Simulation summary

* LiSb3O4Br2 (space group Amm2): DD-RSH-CAM calculated minimum direct energy gap 3.948 eV
* stannite-type Cu2HgGeTe4: DFT-r2SCAN density ρ 6.591 g/cm^3, average nearest-neighbour interatomic distance 2.613 angstrom, cell parameter a 6.187 angstrom, c-axis length 11.99 angstrom, mean bond length between the Ge site and its 4 nearest neighbours 2.642 angstrom [experimental value: density = 6.783 g/cm³ (stannite, 300 K, X-ray), a = 6.114, c = 11.928 Å (stannite, 300 K)]
* W3N (space group P6_322): DFT-HSE06 volume 13.1 Å3/atom
* LaGa2 (space group P6/mmm): vdW-DF2 volume 26.4 Å3/atom [experimental value: volume = 23.72 Å³/atom (293 K, diffraction)]
* Ta2Nb3W (space group Cmmm): WC (remark: doubtful: it includes the strain energy of another functional's geometry) Nb5W–Ta5W mixing energy (Cmmm endmembers as reference) -0.295 meV/atom
* pyrite-type SiO2: PBE0 calculated minimum direct energy gap 7.402 eV [experimental value: SiO2 (P42/mnm): optical gap = 8.75 eV (single crystal, 290 K, optical absorption threshold)]
* ScZn2 (space group Fd-3m): PET-MAD-S 1.6 (machine-learned potential) modulus of rigidity (Hill average) 48.97 GPa, polycrystalline Young's modulus (Hill) 120.8 GPa, ΔE relative to P6/mmm 23.43 meV/atom, Poisson's ratio (Voigt–Reuss–Hill average) 0.233, longitudinal sound velocity vl (polycrystalline) 4.868 km s⁻¹, speed of sound (shear waves, polycrystal) 2.872 km s⁻¹
* InAl7N5AsP2 (space group Pm), under uniaxial strain of -2% in the [010] direction: DFT-HSE06 volume 14.3 Å3/atom
* K2HOCl (space group P2_1/m), under uniaxial strain of +2% in the [001] direction: r²SCAN+D4 volume 20.9 Å3/atom
* L12 NiAu3 (space group Pm-3m): OFR2 volume 15.5 Å3/atom
* Sr2Sn (space group Fm-3m): DFT-PBEsol volume 41.4 Å3/atom [experimental value: Sr2Sn (Pnma): volume = 37.95 Å³/atom (diffraction)]
* LiScPtSn (space group F-43m), +1% isotropic strain within the (001) plane: MVS calculated minimum direct energy gap 1.416 eV
* half-Heusler AuCaBi: DFT-r2SCAN electronic DOS in a window of about ±0.2 eV centered on the Fermi energy 0.100 states/eV per atom
* CuAsSe (space group Pnma), lattice fixed to that of CuAsTe: DFT-r2SCAN electronic DOS in a window of about ±0.4 eV centered on the Fermi energy 0.158 states/eV per atom
* CdGa2O4 (space group P-42m), +2.4% isotropic strain within the (001) plane: DFT-r2SCAN lattice strain perpendicular to the (001) planes -2.350 %
* TiNi3Al2 (space group P4/mmm): PET-OMat-S (machine-learned potential) (remark: without LO-TO splitting) highest optical phonon frequency at Γ 318 1/cm
* ordered Ba0.5Sr1.5MgAs2 (space group Cm): DFT-PBEsol Γ-point frequency of the computational cell's topmost phonon branch 274.8 1/cm
* Sr2Sc2O5 (space group C2/m): DFT-PBEsol volume 14.5 Å3/atom
* chalcopyrite AgTlSe2 (space group I-42d): AM05 (remark: without LO-TO splitting) highest optical phonon frequency at Γ 176 1/cm
* Sr3Tl2As4 (space group C2/m): TASK electronic DOS in a window of about ±0.2 eV centered on the Fermi energy 0.078 states/eV per atom
* CaZn2PBr3 (space group Pm): DFT-PBEsol (remark: doubtful) direction-averaged hole mass mh (harmonic mean) 2.116 mₑ
* TaIr2B4 (space group Immm): DFT-r2SCAN (remark: without LO-TO splitting) highest optical phonon frequency at Γ 760 1/cm
* ZrNbW2C2 (space group Pm): SevenNet-0 (machine-learned potential) (remark: without LO-TO splitting) highest optical phonon frequency at Γ 628 1/cm
* Ge7C (space group Amm2): DFT-r2SCAN softest optical mode frequency at q = 0 (negative if unstable) 61.70 1/cm